{"formula": "Sc2Ge2Te5", "sg": "P-3m1, no. 164", "case": "at 4 gigapascals", "xc": "GLLB-SC", "orientationally averaged effective hole mass (harmonic average) [m_0]": 0.210}
{"formula": "Pb2SnI6", "sg": "P-3m1, no. 164", "xc": "rVV10", "compression modulus [GPa]": 18}
{"formula": "Mg5Cd3S8", "sg": "P-4", "xc": "HSE06@PBE", "calculated bandgap energy [eV]": 3.48}
{"formula": "Ba2TiPbO6", "sg": "P4mm", "xc": "DFT-PBEsol", "static dielectric constant": 34.2}
{"formula": "ordered Hg0.25Zn0.75Te", "sg": "P3m1, no. 156", "case": "(11-20)-plane biaxial strain: +1.5%", "xc": "r2SCAN+D3(BJ)", "calculated bandgap energy [eV]": 0.70}
{"formula": "ordered Ba0.5Sr0.5TiO3", "sg": "Pm, no. 6", "xc": "DFT (r2SCAN)", "calculated smallest direct gap [eV]": 2.936, "lab value": "Ba0.5Sr0.5TiO3 (alloy, Pm-3m): smallest direct gap = 3.96 eV (film, optical transmittance)"}
{"formula": "EuIn2Si2", "sg": "P4mm, no. 99", "xc": "DFT (r2SCAN)", "total magnetic moment per atom [μB/atom]": 1.38}
{"formula": "CdPbSeTe", "sg": "P3m1, no. 156", "xc": "RPBE", "ΔE_f [eV per atom]": -0.48}